Simulation summary

Q: What does HSE06+D3(BJ) give for ordered SeIBr₀.₇₅Cl₀.₂₅ in P1?
A: The E_form is -0.3 eV per atom.

Task: estimate the DFT-HSE06 result for Cd5 Hg2 S6 Se1 in Imm2.
Answer: lowest Γ-point phonon frequency excluding acoustic modes (imaginary reported as negative) 23.93 1/cm

Q: What does DFT-HSE06 give for Cu1 Ga3 Sr2 in P6̄m2?
A: The theoretical energy gap is 0.0 eV.

Q: What does DFT (LDA) give for Al1 Na1 Se1 Sn1 Te3 in P1?
A: The volume is 32 Å³ per atom.

Task: estimate the r²SCAN+SOC result for Ag2 Cu1 Si1 Te4 in I4̄2m (remark: doubtful: it includes the strain energy of another functional's geometry).
Answer: E_form -0.1 eV per atom

Q: What does DFT-r2SCAN give for Ag1 F6 Ge1 Tl1 in P312 (-4.5% (0001) biaxial strain) (remark: doubtful: two programs disagree under PBEsol)?
A: The c is 5.788 angstrom.

Task: estimate the DFT-HSE06 result for Ti2InN in P63/mmc.
Answer: DOS within ~0.2 eV of EF 0.397 states/eV per atom

Task: estimate the DFT-PBEsol result for Fe1 Hf1 In1 Ir1 in F4̄3m.
Answer: DOS within ~0.2 eV of EF 0.256 states/eV per atom and mean carrier speed at the Fermi energy 2.460 10⁵ m/s

Q: What does DFT-r2SCAN give for Cd2 Pb1 S1 Se1 Te1 in I4mm?
A: The E_form is -0.6 eV per atom.

Q: What does DFT-PBEsol give for ordered CdS₀.₆Se₀.₄ in R3m?
A: The theoretical smallest valence-to-conduction band gap at the same k-point is 0.588 eV.

Q: What does DFT-PBEsol give for Ca1 Ir1 La1 Ru1 Sn2 in Pmm2?
A: The volume is 24 Å³ per atom.

Q: What does optB88-vdW give for Al1 As2 B1 in P4̄m2 (-1.5% (001) biaxial strain)?
A: The volume is 18 Å³ per atom.

Task: estimate the DFT-PBEsol result for trigonal barium silicide in P3̄m1.
Answer: volume 24 Å³ per atom
As measured, it has a volume of 25.20 Å³/atom (diffraction).

Q: What does DFT-r2SCAN give for Br2 Cl1 I3 K2 Zr1 in Cm?
A: The volume is 38 Å³ per atom.

Q: What does PET-OMAD-S (machine-learned potential) give for ordered Sc₀.₇₅Al₀.₂₅N in Pmmn?
A: The volume is 10 Å³ per atom.

Q: What does TM give for Ti5Ru in Cmmm (+3% uniaxial strain along [100], other dimensions held)?
A: The theoretical energy gap is 0.0 eV.

Task: estimate the optB88-vdW result for Cu3 S3 Ta1 Te1 in R3m.
Answer: E_form -0.6 eV per atom

Q: What does DFT-r2SCAN give for rubidium germyl in R3m?
A: The lowest Γ-point phonon frequency excluding acoustic modes (imaginary reported as negative) is 40.70 1/cm.

Q: What does DFT-PBEsol give for Li3 O4 U1 in I4/mmm (+2% [100] uniaxial strain)?
A: The net magnetization is 0.1 μB/atom.

Task: estimate the PBEsol+SOC result for B2 Co1 Ir2 Sc1 in Cccm.
Answer: DOS within ~0.4 eV of EF 0.471 states/eV per atom

Q: What does DFT-r2SCAN give for cubic diamond (carbon) (-1.2% [111] uniaxial strain) (remark: without LO-TO splitting)?
A: The ω_max(Γ) is 1361 1/cm.
In experiments on unstrained C (diamond, Fd-3m), the highest zone-centre phonon is 1332 cm⁻¹ (single crystal, T2g, Raman).

Q: What does DFT-HSE06 give for Cu3 Pt1 Sr2 in R3̄m?
A: The volume is 20 Å³ per atom.

Q: What does DFT-HSE06 give for Al2B6N5P3 in P3m1?
A: The volume is 9 Å³ per atom.

Q: What does DFT-PBEsol give for B1 zirconium(III) nitride (-1.5% (111) biaxial strain)?
A: The DOS within ~0.2 eV of EF is 0.317 states/eV per atom, the mean carrier speed at the Fermi energy is 10.28 10⁵ m/s, the directionally averaged bare plasma frequency is 8.837 eV, the unscreened plasma energy in the basal plane is 8.859 eV, the intraband plasma energy for polarisation parallel to the c axis is 8.791 eV and the mean ρ0 × λ over crystal directions is 6.759 10⁻¹⁶ Ω m².
When ZrN (Fm-3m) is measured, the plasma energy is 8.07 eV (film, 295 K, Drude-Lorentz fit to published optical spectra), the plasma energy is 7.66 eV (film, 295 K, Drude-Lorentz fit to published optical spectra) and the plasma energy is 7.35 eV (film, 295 K, Drude-Lorentz fit to published optical spectra).